First-principles data

[PBE+D3(BJ)] gallium monosulfide (space group R-3m), biaxially strained by +2.4% in the (0001) plane: unit-cell parameter a = 3.703 Å, c = 22.71 Å [measured: unstrained GaS (3-layer polytype, R-3m): a = 3.605, c = 23.45 Å (powder X-ray diffraction)]
[DFT (r2SCAN)] BiCdS2Br(110) surface (space group C2/m), 7.8 Å thick film: calculated band gap = 2.33 eV
[DFT (r2SCAN)] hafnium dioxide(001) surface (space group Pbca), 15.2 Å thick film: E_vac − E_CBM = 3.27 eV [measured: HfO2 (phase not stated): electron affinity = 2.5 eV]
[vdW-DF-C09] rucklidgeite (Bi2PbTe4) (space group R-3m), neutral vacancy on the Bi sublattice, 28 atoms per supercell, pure elements as reference (remark: doubtful: it includes the strain energy of another functional's geometry): formation energy = 2.62 eV